## L12 ZrIr3, +3% equibiaxial strain in (001)
revPBE results
V/N: 16.4 A^3/atom
measured: unstrained ZrIr3 (Pm-3m): volume = 15.33 Å³/atom (diffraction)